First-principles data

With DFT-PBEsol, we obtain for CoN (cobalt mononitride) (F-43m, #216) (remark: without LO-TO splitting) a highest Γ-point phonon frequency of 641 cm⁻¹.

With DFT-PBEsol, we obtain for MgCdZn2Te4 (I-42m, #121) a cell volume per atom of 31 Å3/atom.

Calculations on Ag4CuGaAs (P4/mmm, #123) with HISS+SOC (remark: doubtful: it relaxed to a cell whose proportions differ from the given one's by over 8%) yield a computed bandgap energy of 0.0 eV.

Calculations on InAl3BSb5 (R3m, #160) with DFT-r2SCAN yield a ΔE_f of 0.0 eV per atom.

Calculations on ZrGeO4 (I41/a) (-1.6% biaxial strain in the (100) plane) with DFT-r2SCAN yield a cell volume per atom of 10 Å3/atom. When unstrained ZrGeO4 (I41/a) is measured, the volume is 10.41 Å³/atom (diffraction).

With rev-vdW-DF2, we obtain for Nb7W (I4/mmm, #139) a D(E) averaged from about 0.2 eV below to about 0.2 eV above E_F of 1.263 states/eV per atom.

Calculations on AgAlTeSe (I212121, #24) with DFT-PBEsol yield a longitudinal wave velocity of the polycrystalline aggregate of 3.816 km/s, a shear sound speed (polycrystalline) of 1.807 km/s and a Debye temperature from elastic constants of 202.1 K.

Calculations on Zn3S2Se (P3m1, #156) with PBE0@PBE yield a computed minimum direct band gap of 3.421 eV.

Calculations on MgCd2S2Se (Imm2, #44) (at 2 GPa) with DFT (LDA) yield a cell volume per atom of 24 Å3/atom.

With DFT-PBEsol, we obtain for K2TeO3 (potassium tellurite) (P321, #150) a m_e* of 1.14 m_e.

With PET-OMat-S+D3(BJ) (machine-learned potential), we obtain for In4AlSb5 (I-4m2, #119) (+1.5% shear strain between [110] and [001]) a frequency of the lowest Γ-point optical mode (negative values denote imaginary frequencies) of 26.55 cm⁻¹.

With HISS+SOC, we obtain for SrPtNi (Imma, #74) a computed bandgap energy of 0.0 eV.

With HSE03, we obtain for Ta3In (P63/mmc, #194) a computed bandgap energy of 0.0 eV.

Calculations on NbRuMo2 (P4/mmm, #123) with AM05 yield a cell volume per atom of 15 Å3/atom.

With DSH, we obtain for CsRb2KS2 (P-4m2, #115) (+3.6% uniaxial strain along [100]) a computed minimum direct band gap of 4.399 eV.

Calculations on Ca2Mg2Si3Ge3 (Pm, #6) with OFR2 (remark: doubtful: it includes the strain energy of another functional's geometry) yield a ΔE_f of -0.2 eV per atom.

Calculations on Ca2PdGe (Amm2, #38) with DFT-PBEsol yield a VRH Poisson's ratio of 0.342, a longitudinal wave velocity of the polycrystalline aggregate of 3.921 km/s, a shear sound speed (polycrystalline) of 1.920 km/s and a Debye temperature from elastic constants of 221.4 K.

Calculations on Ga3B4P7 (R3m) with WC yield a computed minimum direct band gap of 1.054 eV.

Calculations on FeAs2 (Pnnm) with PBEsol+DMFT yield a largest long-lived d-shell local moment in the paramagnetic state of 0.302 Bohr magnetons and a largest unscreened (instantaneous) d-shell local moment of 1.653 Bohr magnetons.

Calculations on LuGe2NbO8 (I-4, #82) with rMS-RPBEl yield a computed minimum direct band gap of 3.100 eV.

Calculations on BaBi2S4 (Cmcm, #63) with DFT-HSE06 yield a computed minimum direct band gap of 1.498 eV.

Calculations on InPbCrF6 (P3, #143) with DFT-HSE06 yield a highest spin magnetic moment among all atomic sites of 2.607 Bohr magnetons.

With DFT-PBEsol, we obtain for Li2BaMg2Ga2 (R-3m, #166) a density of 3.415 g/cm³, an average nearest-neighbor distance ⟨d_NN⟩ of 2.864 angstrom, a unit-cell edge length a of 4.638 angstrom, a lattice parameter c of 26.56 angstrom and an average distance from the Ga site to its 7 nearest neighbors of 2.844 angstrom.

With PET-OMat-S (machine-learned potential), we obtain for Hf2V (P4/nmm, #129) a cell volume per atom of 19 Å3/atom.

Calculations on SbGa3Se4Te2 (Cm) with DFT-HSE06 yield a frequency of the lowest Γ-point optical mode (negative values denote imaginary frequencies) of 33.19 cm⁻¹.

Calculations on ferroelectric sodium nitrite with DFT (LDA) yield a computed bandgap energy of 2.3 eV. In experiments on it, the optical gap is 3.14 eV (293 K).

With DFT-HSE06, we obtain for Sr2HgO2Br2 (C2/m, #12) (remark: doubtful: it includes the strain energy of another functional's geometry) a ΔE_f of -2.1 eV per atom.

Calculations on Sc2SbTe (R-3m) (on the lattice of Sc2SbSe) with SOGGA yield a D(E) averaged from about 0.2 eV below to about 0.2 eV above E_F of 0.432 states/eV per atom, an average Fermi velocity of 5.815 10⁵ m/s, a Drude ħω_p (rms average over x, y and z) of 4.813 eV, an intraband plasma frequency ω_p (E ∥ ab) of 4.869 eV, an unscreened plasma frequency along c of 4.699 eV and a direction-averaged ρλ of 14.49 10⁻¹⁶ Ω m².

Calculations on AgGeSb (F-43m, #216) with DFT (LDA) yield a ΔE_f of 0.2 eV per atom.

Calculations on NaSbSe2 (R3m) with rSCAN yield a computed bandgap energy of 0.7 eV. When NaSbSe2 (Fm-3m) is measured, the band gap is 1.3 eV (298 K, approximate).

With PET-OMat-S (machine-learned potential), we obtain for Co4Hf3V (Im-3m) a compression modulus of 148 GPa.

With CHGNet 0.3.0 (machine-learned potential), we obtain for gamma′-Pt3Al (-0.8% biaxial strain in the (110) plane) (remark: without LO-TO splitting) a highest Γ-point phonon frequency of 209 cm⁻¹.